DFT results

BaZnSi in I4_1md, no. 109 by r²SCAN → density 4.81 g/cm^3, formation energy with respect to competing phases 92 meV/atom, cohesive energy E_c 3.10 eV atom⁻¹, D(E_F) 0.13 per eV per atom
scandium fluoride in P6/mmm, no. 191 by r²SCAN → compression modulus 72 GPa; vs measured: ScF3 (Pm-3m): bulk modulus 61 GPa (290 K, neutron powder diffraction)
CoUTiO6 in P312 by r2SCAN+U → density 7.02 g/cm^3, formation energy with respect to competing phases 36 meV/atom
strontium iodate in C2/c, no. 15 by GGA-PBE → enthalpy of formation -1.03 eV atom⁻¹; vs measured: Sr(IO3)2 (P-1): formation enthalpy -1019.2 kJ/mol (298 K)
MnBe4Si in F-43m, no. 216 by r²SCAN → density 3.84 g/cm^3, cohesive energy E_c 3.94 eV atom⁻¹, D(E_F) 0.42 per eV per atom
Ir2NbAl in Fm-3m, no. 225 by GGA-PBE → mean atomic volume 15.5 Å3/atom
RbTe in P-62m, no. 189 by r2SCAN+rVV10 → enthalpy of formation -1.00 eV atom⁻¹
ScNbCo2Sb2 in I-42d by GGA-PBE → density 7.64 g/cm^3, formation energy with respect to competing phases -110 meV/atom, cohesive energy E_c 5.05 eV atom⁻¹